Simulation summary

G0W0@r2SCAN run on zinc-blende BeS [F-43m], on the r2SCAN structure finished: computed E_gap = 4.93 eV [experiment: band gap 5.5 eV]
r2SCAN meta-GGA run on TeCl4 (tellurium(IV) chloride) [C2/c] finished: computed E_gap = 3.34 eV
DD-r2SCANH with spin-orbit coupling run on rock-salt CaTe [Fm-3m], on the r2SCAN+rVV10 structure finished: computed E_gap = 2.49 eV [experiment: optical gap 4.1 eV]
r2SCANh run on cobalt triantimonide skutterudite finished: computed E_gap = 0.84 eV [experiment: band gap 0.03 eV (skutterudite, ultraviolet photoemission spectroscopy)]